Calculations on cubic spinel V₂AlO₄ with PBE+rVV10L+U yield a density of electronic states g(E) within roughly 0.4 eV on either side of the Fermi level of 0.585 states/eV per atom.

Calculations on Sr₃ZrSn₂O₉ in Cmmm, No. 65 (biaxially strained by -1% in the (010) plane) with rigid-ion Morse (force field) yield a volume per atom of 13.6 Å^3/atom.

Calculations on WMoS₂Se₂ in P-6m2, No. 187 (+0.5% uniaxial deformation along [1-100]) with r2SCAN+D3(BJ) yield a unit-cell edge length a of 3.245 Å, a unit-cell edge length c of 12.68 Å, a theoretical density of 7.230 g/cc, an average nearest-neighbor distance of 2.467 Å, a minimum first-shell distance around Mo of 2.416 Å and a distance from Mo to its farthest first-shell neighbor of 2.421 Å.

Calculations on RbKCoF₅ in C2/m, No. 12 with PBE+U yield a net magnetization of 0.00 μB/atom.

Calculations on YPbPS in P4/mmm, No. 123 (biaxially strained by -3% in the (001) plane) with DFT-PBE yield a lowest ω_opt(Γ) (< 0 if imaginary) of 63.62 cm⁻¹.

Calculations on Ge₂Sb₂S₅ in Cm, No. 8 (biaxially strained by +1% in the (001) plane) with MACE-MPA-0 (machine-learned potential) yield a volume per atom of 25.6 Å^3/atom.

With DFT-r2SCAN, we obtain for yttrium niobate in P-4m2, No. 115 (pressurized to 15 GPa) a unit-cell edge length a of 3.506 Å, a unit-cell edge length c of 5.214 Å, a theoretical density of 6.367 g/cc, an average nearest-neighbor distance of 2.083 Å, a minimum first-shell distance around Nb of 2.013 Å and a distance from Nb to its farthest first-shell neighbor of 2.013 Å. In experiments on YNbO4 (C2/c) at ambient pressure, the density is 5.52 g/cm³.

Calculations on ferroelectric orthorhombic zirconium dioxide (+2.4% [001] uniaxial strain, lateral dimensions fixed) with PET-OMAD-S (machine-learned potential) yield a strain energy of 7.468 meV atom⁻¹ and a uniaxial stress σ (positive in tension) of 8.845 GPa.

Calculations on YSc4InN6 in Cm with rSCAN yield a computed band-gap energy of 0.82 eV.

With PBE+U, we obtain for MnVO₃F₂ in P2₁/m, No. 11 a unit-cell edge length a of 3.234 Å, a unit-cell edge length b of 11.12 Å, a unit-cell edge length c of 5.563 Å and a β (conventional cell) of 104.0 degrees.

With DFT-PBEsol, we obtain for Pb3Si3N8 in C2 a ΔHf of 0.00 eV per atom.

Calculations on TiCo₂Al in P4/mmm, No. 123 (-3% uniaxial deformation along [001]) with RPBE yield a density of electronic states g(E) within roughly 0.2 eV on either side of the Fermi level of 0.408 states/eV per atom, a Fermi-surface average of vF of 3.364 10⁵ m/s, a spin polarisation in the vicinity of the Fermi level of 58.31 % and a highest spin magnetic moment among all atomic sites of 0.583 μB. When unstrained TiCo2Al (Fm-3m) is measured, the ordered moment is 0.35 μB (for Co).